When Cd1 In2 S4 in C2 is calculated with DFT (r2SCAN), the volume per atom is 26.2 A^3/atom. As measured, Cd1 In2 S4 (Fd-3m) has a volume of 22.48 Å³/atom (diffraction).
When Al2 La1 O6 Y1 in I-42m (-2.4% uniaxial strain along [100]) is calculated with DFT-PBEsol, the c-axis lattice parameter is 7.606 Å, the ρ is 6.083 g/cc, the mean NN distance is 1.985 Å, the shortest Al–X distance (X in the first shell) is 1.874 Å, the maximum first-shell Al–neighbour separation r_max is 1.903 Å and the average strain perpendicular to the loading direction is 0.571 %.
We ran PBE+U on MnCu6Fe2F18 in P321 and found that its maximum local spin moment is 4.660 μB.
When Co1 Ge1 Ni1 Si1 in P2_1 (+3.6% uniaxial strain along [010]) is calculated with TPSS, the calculated band gap Eg is 0.00 eV.
When Cd1 Mn1 Se2 in Cm (+0.75% uniaxial strain along [001]) is calculated with DFT (LDA), the electron effective mass m* is 0.13 mₑ.
We ran DFT-PBE on Hf3 O9 Pb1 Sr2 in P4/mmm and found that its volume per atom is 14.2 A^3/atom.
We ran PET-OMat-S (machine-learned potential) on Al1 Co4 Cu1 Se8 in F-43m and found that its formation energy is -0.38 eV per atom.
We ran PBE+U on Ca2ScFe3O8 in P4/mmm and found that its unit-cell edge length a is 3.792 Å and its c-axis lattice parameter is 11.75 Å.
We ran DFT-PBEsol on Ag1 Al1 Ca1 Li1 in F-43m (at 5 GPa) and found that its density of electronic states g(E) within roughly 0.2 eV on either side of the Fermi level is 0.542 states/eV per atom and its ⟨vF⟩ is 4.612 10⁵ m/s.
When ordered Sn0.25Ge0.75O2 in Pmmm (-1.5% biaxial strain in the (001) plane) is calculated with PET-MAD-S 1.6 (machine-learned potential), the volume per atom is 9.8 A^3/atom.
We ran DFT (r2SCAN) on BaLaFeTiO6 in F-43m and found that its calculated band gap Eg is 0.94 eV.
We ran DFT (r2SCAN) on Cs4CdNi3F12 in R-3m (+2.4% biaxial strain in the (0001) plane) and found that its magnetization M is 0.30 μ_B/atom.
When C1 Hf1 V1 in Pnma is calculated with DFT-PBEsol, the volume per atom is 13.5 A^3/atom.
When orthorhombic LiMnO2 (+1% biaxial strain in the (010) plane) is calculated with DFT (r2SCAN), the maximum first-shell O–neighbour separation r_max is 2.266 Å and the strain along the (010) plane normal is -0.992 %.
When Mg10GeBi in C2 is calculated with SevenNet-0 (machine-learned potential), the arithmetic mean of the Voigt and Reuss shear moduli is 7.00 GPa and the Young's modulus (Voigt–Reuss–Hill average) is 19.80 GPa.
When O4 Ta1 Ti1 in Cmmm is calculated with AM05, the density of electronic states g(E) within roughly 0.2 eV on either side of the Fermi level is 0.540 states/eV per atom, the electron spin polarization in an energy window around EF is 49.41 % and the maximum local spin moment is 0.488 μB.
When TiNbRu4Al2 in P4/mmm (-2% biaxial strain in the (001) plane) is calculated with DFT (r2SCAN), the calculated band gap Eg is 0.00 eV.
When C1 N2 Nb2 Ta1 in C2 is calculated with DFT-PBE, the density of electronic states g(E) within roughly 0.2 eV on either side of the Fermi level is 0.425 states/eV per atom.
We ran PET-OMat-S (machine-learned potential) on Ni1 Pd1 in Pm-3m and found that its relative energy vs. the C2/m polymorph is 43.06 meV atom⁻¹.
When SiO2 in P6222 (-2% biaxial strain in the (10-10) plane) is calculated with HSE06@PBE, the calculated smallest valence-to-conduction band gap at the same k-point is 7.813 eV. Measurements on unstrained SiO2 (P42/mnm) find an optical gap of 8.75 eV (single crystal, 290 K, optical absorption threshold).
We ran DFT-PBEsol on Mo2 Nb1 in P-3m1 (+1.2% biaxial strain in the (0001) plane) and found that its softest optical mode frequency at q = 0 (negative if unstable) is 195.2 cm⁻¹.
We ran PBE+D3(BJ) on K4SrSe2F2 in P4/mmm and found that its volume per atom is 36.0 A^3/atom.
We ran PBE+D3(BJ) on Bi1 C2 Nb1 in R3m and found that its harmonic mean of the directional hole effective masses is 0.607 mₑ.
We ran DFT-PBE on CoGa2O4 in Fd-3m (-1% uniaxial strain along [110]) and found that its maximum local spin moment is 2.537 μB, its strain energy is 0.738 meV atom⁻¹ and its stress along the uniaxial loading direction (positive for tension) is -2.038 GPa.
When Cd1 Li2 O4 Si1 in C222_1 (+0.5% uniaxial strain along [001]) is calculated with HSE06@PBE, the calculated smallest valence-to-conduction band gap at the same k-point is 4.439 eV.
We ran DFT-PBEsol on zinc-blende ZnS in F-43m (+1% uniaxial strain along [111]) and found that its strain energy is 0.633 meV atom⁻¹ and its stress along the uniaxial loading direction (positive for tension) is 1.212 GPa.
When GeSc2S2Te2 in R3m is calculated with rev-vdW-DF2, the formation energy is -0.55 eV per atom.
When Al1 Ga1 Se2 Te1 in R3m (on the lattice of SbGaSe2Te) is calculated with PBE+D3, the density of states at the Fermi energy is 0.336 states/eV per atom.
We ran DFT-PBE on Al1 As1 Cd3 Pt3 in Pmm2 (remark: doubtful: it includes the strain energy of another functional's geometry) and found that its formation energy is -0.30 eV per atom.
We ran DFT-PBEsol on Bi1 Cu3 In1 Ni3 in Pm and found that its density of electronic states g(E) within roughly 0.2 eV on either side of the Fermi level is 0.531 states/eV per atom.
When ordered W0.5Mo0.5N in Imm2 (+1% uniaxial strain along [100]) is calculated with DFT (r2SCAN), the maximum first-shell Mo–neighbour separation r_max is 2.217 Å and the average strain perpendicular to the loading direction is -0.226 %.
When As1 Cu1 H4 in Cmmm (at 4 GPa) is calculated with DFT (LDA), the density of states at the Fermi energy is 0.186 states/eV per atom.